Calculated properties

* Mg₃Zr₂TaZn₃Sn₃ (P-1), P-1 configuration, 44% heteroatomic pairs: r²SCAN density of electronic states g(E) within roughly 0.4 eV on either side of the Fermi level 0.410 states/eV per atom, energy relative to the P-1 ordering with 67% unlike pairs -3.867 meV atom⁻¹
* Sr₄Hg₅La (P4/mmm): MACE-MPA-0 (machine-learned potential) (remark: without LO-TO splitting) highest Γ-point phonon frequency 98 cm-1
* PdPt₂AgO₆ (Cmmm), (001) plane strained biaxially by +2.4%, remaining dimensions unchanged: PBEsol R at 589 nm 44.00 %, 589 nm refractive index 3.544, imaginary part of the refractive index at 589 nm 2.160, 193 nm refractive index 1.557, imaginary part of the refractive index at 193 nm 1.365
* Ti₂MoAl (P4/mmm): WC enthalpy of formation -0.35 eV per atom
* HfAu4Hg (C2/m): PBEsol atomic volume 18.3 Å3/atom
* Ti₂Cu₃ (I4/mmm), under +0.75% shear between [001] and [100]: HSE06 calculated band gap 0.00 eV
* CaB₂Se₄ (I4/m): RS-DDH calculated band gap 3.20 eV
* Ca₂CrTaO₆ (C2/m): HSE06 largest atomic spin magnetic moment 2.819 Bohr magnetons
* InGaBi₂ (Fdd2): PBEsol density of electronic states g(E) within roughly 0.4 eV on either side of the Fermi level 0.121 states/eV per atom
* α-PbO2-type GeO₂, ε_biax = -2% in the (010) plane: PBEsol strain-induced change in total energy 11.05 meV atom⁻¹, mean in-plane stress (negative in compression) -9.349 GPa
* MgCoNi3O8 (R-3m), -1.5% biaxial strain in the (11-20) plane: HISS calculated band gap 0.00 eV
* Hf₃ZrO₈ (Cc): HSE06 enthalpy of formation -3.60 eV per atom
* Nd₂Cu₂Cd (Immm): PET-OMat-S (machine-learned potential) atomic volume 22.7 Å3/atom
* C₅H₁₀N₂O₇P₂ (P-1): PET-MAD-S 1.6+D3(BJ) (machine-learned potential) atomic volume 8.9 Å3/atom; vs observed: volume = 9.14 Å³/atom (298 K, diffraction)
* MnCo2Ni9 (I4/mmm), I4/mmm order with 56% unlike pairs: MEAM (force field) energy relative to the P4/mmm ordering 0.648 meV atom⁻¹
* TeF₆ (Im-3m), 6 GPa: MACE-MPA-0+D3(BJ) (machine-learned potential) (remark: without LO-TO splitting) highest Γ-point phonon frequency 699 cm-1
* Ga₆NP₅ (P3m1), ε_biax = +1% in the (0001) plane: HSE06 calculated direct gap Eg,dir 0.460 eV
* SrHgAs (P-6m2): HSE06 density of electronic states g(E) within roughly 0.2 eV on either side of the Fermi level 0.585 states/eV per atom, mean Fermi velocity ⟨vF⟩ 5.466 10⁵ m/s
* USnS (P4/nmm): MACE-MPA-0 (machine-learned potential) enthalpy of formation -0.82 eV per atom
* C₁₄H₈S₆ (P2₁/c), 4 GPa: rVV10 hole effective mass mh* harmonically averaged over directions 1.745 mₑ
* Fe₅Co₂Sn (I4/mmm): PBEsol stiffness matrix element C13 174.7 GPa, stiffness matrix element C33 196.9 GPa, stiffness matrix element C44 126.3 GPa, largest atomic spin magnetic moment 2.459 Bohr magnetons, polycrystalline Poisson's ratio ν (Hill average) 0.350, longitudinal wave velocity of the polycrystalline aggregate 5.439 km/s
* Hg3SiS2F6 (P-3m1): HSE06+D3 calculated direct gap Eg,dir 4.961 eV
* MnBi₂S₄ (C2/m), magnetic moments reversed on every other (001) plane: PBEsol magnetic moment 0.00 μ_B/atom
* Cs₂MnF₆ (P-3m1), (0001) plane strained biaxially by +2%, remaining dimensions unchanged: B1WC largest atomic spin magnetic moment 2.819 Bohr magnetons
* Ba₂Pb₄TiO₈ (I4/mmm): HLE16 calculated band gap 1.66 eV
* bcc La: PBEsol atomic volume 34.7 Å3/atom; vs observed: La (Fm-3m): volume = 37.30 Å³/atom (diffraction)
* Mo3Mn2 (P4/mmm): SevenNet-l3i5 (machine-learned potential) enthalpy of formation 0.01 eV per atom
* SnPt2Se6 (C2/m): r2SCAN+D3(BJ) hole effective mass mh* harmonically averaged over directions 0.479 mₑ
* W₂B (I4/mcm), [001] axis strained uniaxially by -0.75%: MACE-MPA-0 (machine-learned potential) atomic volume 12.3 Å3/atom; vs observed: unstrained W2B (I4/mcm): volume = 12.26 Å³/atom (diffraction)
* YS (Fm-3m), keeping the LaS lattice: PBEsol density of electronic states g(E) within roughly 0.2 eV on either side of the Fermi level 0.562 states/eV per atom, mean Fermi velocity ⟨vF⟩ 7.302 10⁵ m/s, VRH shear modulus G 25.00 GPa, Young's modulus (Voigt–Reuss–Hill average) 62.27 GPa, stiffness matrix element C11 96.54 GPa, stiffness matrix element C12 12.87 GPa; vs observed: unstrained YS (Fm-3m): shear modulus = 48.88 GPa (single crystal, isotropic average of ultrasonic single-crystal elastic constants), Young's modulus = 125.5 GPa (single crystal, isotropic average of ultrasonic single-crystal elastic constants), C11 = 250 GPa, C12 = 20 GPa
* Co₂PtNi (P4/mmm): EAM (force field) VRH shear modulus G 58.15 GPa, Young's modulus (Voigt–Reuss–Hill average) 158.9 GPa, stiffness matrix element C11 235.1 GPa, stiffness matrix element C12 176.3 GPa, stiffness matrix element C13 178.6 GPa, stiffness matrix element C33 241.3 GPa
* FeInPb (Ima2): PBEsol atomic volume 19.7 Å3/atom